DFT results

Task: estimate the r2SCAN meta-GGA result for a neutral vacancy on the strontium sublattice in Li2SrHfGe2 in P-62m, hexagonal (36-atom cell, μi = μi(pure element)) (remark: doubtful: it includes the strain energy of another functional's geometry).
Answer: formation energy 2.37 eV

Task: estimate the DFT (PBE) result for GaAlN2 in P3m1, trigonal.
Answer: volume 11.2 Å³ per atom

Q: What does WC give for the LiMg2Ag(110) surface in Fm-3m, cubic (film 11.8 angstroms in thickness)?
A: The computed band gap is 0.00 eV.

Task: estimate the SCAN result for selenium-site tellurium (site 3 of 5) in Cd3Hg3SSe5 in P3m1, trigonal (1/15 substitution).
Answer: computed gap between filled and empty levels 0.000 eV

Q: What does HSE06@PBE give for the MgZn3O4(11-20) surface in P3m1, trigonal (film 6.5 angstroms in thickness)?
A: The electron affinity is 3.85 eV.

Q: What does rVV10 give for a neutral vacancy on the germanium sublattice (site 1 of 2) in SnPbGe2Se4 in Pm, monoclinic (32-site supercell)?
A: The mean outward shift of the defect site's first shell of neighbours is 0.006 Å and the largest shift of a host atom is 0.391 Å.

Task: estimate the PBE+D3(BJ) result for Bi substituting for Te in InGaSeTe in R3m (1 in 7).
Answer: computed widest gap near the Fermi level 0.281 eV and computed gap between filled and empty levels 0.000 eV

Measurements on Au (Fm-3m) find a volume of 16.88 Å³/atom (293 K, diffraction).
Q: What does PET-OMAD-S (machine-learned potential) give for face-centered cubic Au?
A: The volume is 16.9 Å³ per atom.

Q: What does DFT (PBEsol) give for a neutral Cd interstitial in wurtzite CdS in P63mc (36-atom cell, S-rich)?
A: The formation energy is 3.39 eV.

Task: estimate the MACE-MPA-0 (machine-learned potential) result for Sc2InAlO6 in R3.
Answer: formation energy -3.01 eV per atom

Task: estimate the GLLB-SC result for Zn2Cd3SSe2Te2 in Cm (remark: doubtful).
Answer: hole mass (harmonic mean over directions) 0.513 m_e

Q: What does DFT (PBEsol) give for a neutral vacancy on the titanium sublattice in CdTiO3 in Imma, orthorhombic (40-site supercell)?
A: The mean outward shift of the defect site's first shell of neighbours is 0.126 Å and the largest shift of a host atom is 0.415 Å.